DFT results

formula  space group  system  method  remark  energy of formation [eV/atom]  experiment
PuIn3  Pm-3m  -  mBEEF  doubtful: it includes the strain energy of another functional's geometry  -0.43  -
PbZnSe2  P4/mmm  -  DFT-PBEsol  -  -0.09  -
Mg2RuGa  P6_3/mmc  -  DFT-PBEsol  -  -0.17  -
In2AsPO6  R3m  -  DFT-PBEsol  -  -1.51  -
V12Sn2SiGe  Fm-3  -  vdW-DF2  -  -0.03  -
Cu2ZnSnSe4 (CZTSe)  I-42m  -  SCAN+rVV10  doubtful: it includes the strain energy of another functional's geometry  -0.40  Cu2ZnSnSe4 (I-4): formation enthalpy -392 kJ/mol (calorimetry of direct synthesis from the elements)
Mg2HfGeO6  R3  R3-ordered, unlike-pair fraction 23%  DFT-HSE06  -  -2.70  -
Ta2Co6B  Fm-3m  ferromagnetically ordered  DFT (LDA)  doubtful  -0.43  -
Mg3NiAu2  P4/mmm  -  DFT-PBEsol  -  -0.43  -
Pt5Ni  P4/mmm  spins ferromagnetic  vdW-DF2  doubtful: it includes the strain energy of another functional's geometry  0.19  -
Co4PtNiAl2  Cmmm  -  DFT (LDA)  doubtful: it includes the strain energy of another functional's geometry  -0.32  -
C9H4ClN3S2  P2_1/c  -  DFT (LDA)  doubtful: it includes the strain energy of another functional's geometry  0.07  -
ZnHg4SeTe4  Imm2  -  MS1  doubtful: it includes the strain energy of another functional's geometry  -0.26  -
TaRuCo  P6_3/mmc  -  r²SCAN-L  -  -0.26  -
Hf3TaC4  Pm-3m  -  DFT-r2SCAN  -  -1.10  -
Pt2NiSn  P4/mmm  -  RPA@r²SCAN  -  -0.42  -
Sr2ZrTaO6  Fm-3m  -  DFT-r2SCAN  -  -3.34  -
YPdAl5  P4/mmm  -  DFT-r2SCAN  -  -0.56  -
Ba2AgIn2O6  C2/m  -  SevenNet-l3i5 (machine-learned potential)  -  -1.62  -
CaCd2O3  Cmmm  -  rev-vdW-DF2  doubtful: it includes the strain energy of another functional's geometry  -1.55  -
CdSnSi2O7  C2  -  DFT-r2SCAN  -  -2.44  -
Ti3ZrBi2P2  P-3m1  P3m1-ordered, unlike-pair fraction 4%  DFT-PBEsol  doubtful: a label or description may not fit the structure that was computed  -0.89  -
BaSrPb2Te4  P2/m  -  DFT-PBEsol  -  -1.04  -
Cr2MoCu12  I4/m  -  DFT-PBEsol  -  0.22  -